Calculations on hexagonal Na3Sb (at a pressure of 8 GPa) with DFT-HSE06 yield a change in volume of -20.52 %. Calculations on orthorhombic intermetallic ZrPd3Au2 (No. 65) ((001) in-plane biaxial strain of -2%) with MACE-MPA-0 (machine-learned potential) yield an energy relative to the unstrained cell of 8.319 meV/atom and a mean in-plane stress, positive in tension of -4.122 GPa. With DFT-HSE06, we obtain for L12 TiAl3 (No. 221) a density of states within about 0.2 eV of the Fermi level of 0.492 states/eV per atom and a mean Fermi velocity of 5.861 10⁵ m/s. Calculations on tetragonal intermetallic Ba2LiCu (No. 123) with DFT-r2SCAN yield a density of 3.957 g/cm³, a mean distance to the nearest neighbour of 3.515 Å, a lattice constant a of 4.022 Å, a lattice constant c of 8.955 Å and a mean distance from the Li site to its 8 nearest neighbours of 3.866 Å. Calculations on FeRhCoSi (F-43m) (-1% uniaxial strain along [001]) with rev-vdW-DF2 yield a volume of 12 Å³ per atom. With MS1, we obtain for Hf2ZrS2Se4 (P3m1) (remark: doubtful: it includes the strain energy of another functional's geometry) an energy of formation of -1.5 eV per atom. With DFT-PBEsol, we obtain for orthorhombic TiV2Sb (titanium vanadium antimonide) (No. 40) a density of states within about 0.2 eV of the Fermi level of 1.355 states/eV per atom. Calculations on KRb3Li2Bi2 (Pm) with DFT-HSE06 yield a density of 3.716 g/cm³, a mean distance to the nearest neighbour of 3.254 Å, a lattice constant a of 7.018 Å, a lattice constant b of 6.561 Å, a lattice constant c of 7.239 Å and a β of the conventional cell of 102.8 °. Calculations on hexagonal RbScO2 (rubidium scandium oxide) (No. 194) (+1% axial strain in the [1-100] direction) with DFT-PBEsol yield a static permittivity of 19. Calculations on RbLi2CuS2 (I4/mmm) with v2-sregTM (remark: doubtful) yield a mean electron mass of 0.46 electron masses. With DFT-PBEsol, we obtain for MgAgAs-type TiPtGe ((001) in-plane biaxial strain of -1.6%) a lowest optical phonon at the zone centre (negative if imaginary) of 199.6 cm⁻¹. With DFT-r2SCAN, we obtain for orthorhombic intermetallic YGa2 (No. 63) a volume of 21 Å³ per atom. When YGa2 (P6/mmm) is measured, the volume is 21.10 Å³/atom (diffraction). Calculations on AlB2-type ScB2 (+1.5% axial strain in the [0001] direction) with DFT (LDA) yield a volume of 10 Å³ per atom. In experiments on unstrained ScB2 (P6/mmm), the volume is 10.08 Å³/atom (diffraction). Calculations on tetragonal Sr2PdAuN (strontium palladium gold nitride) (No. 123) with DFT-PBEsol yield an elastic constant C33 of 209.4 GPa, an elastic constant C44 of 25.45 GPa, a Drude plasma energy (in the basal plane) of 1.705 eV, a resistivity times mean free path, ρλ (mean over directions) of 41.76 10⁻¹⁶ Ω m², a resistivity times mean free path, ρλ (in the basal plane) of 71.63 10⁻¹⁶ Ω m² and a Poisson's ratio (Hill average) of 0.279. Calculations on trigonal Al3NPAs (No. 156) (at a pressure of 16 GPa) with r²SCAN0 yield a computed band gap of 1.3 eV. Calculations on tetragonal intermetallic Pt4Cu (No. 139) with DFT-PBEsol (remark: without LO-TO splitting) yield a top optical phonon of 232 cm⁻¹. With PET-OMAD-S (machine-learned potential), we obtain for orthorhombic ordered CaS0.2Se0.8 (No. 71) an energy of formation of -2.1 eV per atom. Calculations on rhombohedral C5P4 (No. 161) (at a pressure of 1.5 GPa) with B3LYP yield a computed band gap of 3.4 eV. Calculations on rhombohedral Hg6ZnS2Se5 (No. 160) (same cell size and shape as Cd6ZnS2Se5) with PET-OMAD-S (machine-learned potential) yield a lowest optical phonon at the zone centre (negative if imaginary) of 12.35 cm⁻¹. Calculations on tetragonal ZnVGe (zinc vanadium germanide) (No. 129) with DFT-HSE06 yield an energy of formation of -0.2 eV per atom. With DFT-PBEsol, we obtain for orthorhombic K2ZnO2 (potassium zinc oxide) (No. 72) a lowest optical phonon at the zone centre (negative if imaginary) of 51.44 cm⁻¹, a mean electronic relative permittivity of 3.357 and a long-wavelength refractive index (mean over directions) of 1.832. Calculations on cubic intermetallic LiZrPtIn (No. 216) (ε_biax = +2% in the (001) plane, all other strains zero) with DD-PBE0 yield a computed smallest direct gap of 1.690 eV. With DFT-PBEsol, we obtain for monoclinic Ba2Sr2AsSbBr2 (No. 10) (remark: doubtful) a hole mass (harmonic mean over directions) of 0.511 m_e. With MACE-MPA-0 (machine-learned potential), we obtain for TiMo3C2P2 (P3m1) a shear modulus (Hill average) of 136.9 GPa, a Young's modulus (Hill average) of 347.6 GPa, an elastic constant C11 of 406.1 GPa, an elastic constant C12 of 144.1 GPa, an elastic constant C13 of 191.4 GPa and an elastic constant C33 of 396.1 GPa.